DFT results

[HSE06] zinc-blende Si₀.₅Ge₀.₅ (space group F-43m, #216), pair made of B substituting for Ge and a missing Ge atom, ordered alloy phase (remark: B_Ge–v_Ge(-2) can rearrange into a lower defect; shallow levels aren't counted): q_min (most negative stable charge) = -2 e
[r2SCAN with HSE06 band edges] melilite-type Sr₂ZnSi₂O₇, N substituting for O, on the 2c site with fractional coordinates (0, 0.5, 0.84) (remark: further charges may be stable): acceptor level (0/-1) above E_v = 2.15 eV, acceptor level (0/-1) below E_c = 3.66 eV
[HSE06] rhombohedral MgSe (magnesium selenide) (space group R3m, #160), (11-20) surface plane, terminated by MgSe over MgSe, from the bulk band edges: electron affinity (EA) = 3.22 eV
[HSE06] hexagonal Ca(OH)Cl (space group P6₃mc, #186), native O interstitial: donor level (+1/0) above E_v = 0.89 eV, donor level (+1/0) below E_c = 6.00 eV, acceptor level (0/-1) above E_v = 3.46 eV, acceptor level (0/-1) below E_c = 3.44 eV, double acceptor level (-1/-2) above E_v = 3.60 eV, double acceptor level (-1/-2) below E_c = 3.30 eV
[HSE06] Sb₂S₁.₅Se₁.₅ (space group Pnma, #62), randomly mixed alloy: calculated energy band gap = 1.61 eV; vs expt.: Sb2S1.5Se1.5 (alloy, Pnma): band gap = 1.33 eV (nanostructure, optical absorption)
[r2SCAN with HSE06 band edges] tetragonal Sr₂GaTaO₆ (strontium gallium tantalum oxide) (space group I4/m, #87), missing Ga atom, defect formation energy minimized over growth conditions: defect formation energy E^f for a mid-gap Fermi level = 0.61 eV
[HSE06] wurtzite-stannite Cu₂CdGeS₄ (space group Pmn2₁, #31), Cd-on-Cu antisite defect: donor level (+1/0) above E_v = 1.65 eV, donor level (+1/0) below E_c = 0.02 eV
[r2SCAN+rVV10] orthorhombic Ag₂SnTeS₂ (space group Cmc2₁, #36), (010) surface plane, terminated by 2 Ag over 2 S: azimuthally averaged tensile surface stress = 0.2 N/m